First-principles data

Compound & Space group & System & Method & Remark & Result & experiment \\
\hline
ordered Sc0.75In0.25N & C2/m, #12 & neutral vacant Sc site (VSc) (site 2 of 4), supercell of 32 atoms & PBE & doubtful: the moment doesn't fit the electron count, so bands are partly filled on this k-mesh & net spin moment of the cell 0.641 μB; largest spin moment on one atom 0.203 μB & - \\
Co3Fe(001) surface & C2/c, #15 & t_film = 6.1 Å & PBEsol & - & mean distance to the nearest neighbour 2.423 Å; distance between the film's outermost nuclei 4.108 Å; shortest distance between two atoms 2.406 Å & - \\
PbSnSSe & R3m & (11-20) surface, 8.5 Å film & PBE & - & surface energy 0.17 J/m2 & - \\
Al2SrSi2 & P-3m1, #164 & substitutional Ga impurity at the Al site (GaAl), 1/12 substitution & PET-OMAD-S (machine-learned potential) & - & substitution energy 0.13 eV & - \\
Ni8PtMn3 & P4/mmm, #123 & substitutional Co impurity at the Ni site (CoNi) (site 2 of 3), 12.5% Co doping & WC & - & density of states within about 0.4 eV of the Fermi level 1.117 states/eV per atom; spin polarisation near the Fermi level 1.16 %; net spin moment of the cell 15.03 μB; largest spin moment on one atom 3.300 μB & - \\
In2Ni3Sb2(010) surface & Cm, #8 & t_film = 8.1 Å & LDA & - & density of states within about 0.2 eV of the Fermi level 0.577 states/eV per atom & - \\
CdAg2(001) surface & Immm, #71 & t_film = 13.5 Å & PBEsol & doubtful: it includes the strain energy of another functional's geometry & surface energy 1.10 J/m2 & - \\
nickel monoaluminide (NiAl) & - & film, in (110) orientation,, thickness ~14 Å, Fe replacing the outermost Al atoms & vdW-DF-C09 & - & density of states within about 0.2 eV of the Fermi level 0.646 states/eV per atom; spin polarisation near the Fermi level -36.27 %; largest spin moment on one atom 2.955 μB & - \\
half-Heusler CdLiAs(110) surface & F-43m, #216 & t_film = 6.7 Å & PBEsol+D3(BJ) & doubtful: it includes the strain energy of another functional's geometry & surface energy 0.86 J/m2 & - \\
Ga3AlAs4 & Cm & (010) surface, 10.2 Å film & PW91 & doubtful: it includes the strain energy of another functional's geometry & surface energy 0.62 J/m2 & - \\
o-zirconium ruthenium phosphide(010) surface & - & t_film = 7.7 Å & r2SCAN & - & density of states within about 0.2 eV of the Fermi level 0.634 states/eV per atom & - \\
CaSO3 & Pnma & - & MACE-MPA-0 (machine-learned potential) & - & bulk modulus 62 GPa & - \\
copper monoxide (CuO) & P4_2/mmc, #131 & (101) facet, t_film = 12.6 Å & r2SCAN & - & density of states within about 0.2 eV of the Fermi level 0.583 states/eV per atom & - \\
Ni4Pt3Fe2Mn3 & Pm, #6 & - & PBEsol & not the ground state & mean distance from Fe to its 12 nearest neighbours 2.585 Å; mean distance from Mn to its 12 nearest neighbours 2.587 Å & - \\
TiTaSi2 & - & film, in (100) orientation,, approximately 10 Å thick, indexed in the ordered unit cell, with Zr on the outermost Ti sites & r2SCAN & - & density of states within about 0.2 eV of the Fermi level 0.544 states/eV per atom & - \\
Ga5Al3Se8 & P3m1 & Sn substituting for Al (site 3 of 3), 1 in 9 & PBE+D3(BJ) & - & substitution energy 1.69 eV & - \\
ZnHgCdTe3 & - & film, in (010) orientation,, thickness ≈ 9 Å, indexed as {100} in the underlying tetragonal cell & PBE & - & calculated smallest direct gap 1.067 eV & - \\
YCo2B2 & I4/mmm & (101) surface, 10.0 Å film & PET-OMat-S (machine-learned potential) & - & surface energy 2.39 J/m2 & - \\
ordered Cs0.5Rb0.5H2PO4 & Pm, #6 & - & PBE & - & density 2.881 g/cm³; mean distance to the nearest neighbour 1.474 Å; lattice constant a 4.957 Å; lattice constant b 6.361 Å; lattice constant c 7.858 Å; β of the conventional cell 106.4 ° & - \\
beta-gallium sesquioxide(100) surface & C2/m, #12 & t_film = 6.1 Å & RPBE & - & electron affinity 4.70 eV & electron affinity 4 eV (single crystal, (100) face, photoemission spectroscopy) \\
rutile GeO2 & P42/mnm & (001) surface, 5.8 Å film & r2SCAN & - & ionization energy 8.54 eV & - \\
InSb3Se3Te3 & - & neutral Te-on-Se antisite (site 1 of 3) in a sheet, 20-atom cell & PBEsol & - & calculated widest gap near the Fermi level 0.430 eV; calculated gap between filled and empty levels 0.430 eV & - \\
AlGa2N3 & Imm2, #44 & - & r2SCAN & - & lattice constant a 3.151 Å; lattice constant b 9.452 Å; lattice constant c 4.451 Å & - \\
titanium(IV) oxide (TiO2) & Pnma, #62 & (001) facet, t_film = 4.5 Å & PBEsol & - & ionization energy 6.43 eV & TiO2 (P42/mnm): ionisation energy 7.57 eV (single crystal, (001) face, UPS work function plus XPS valence-band edge) \\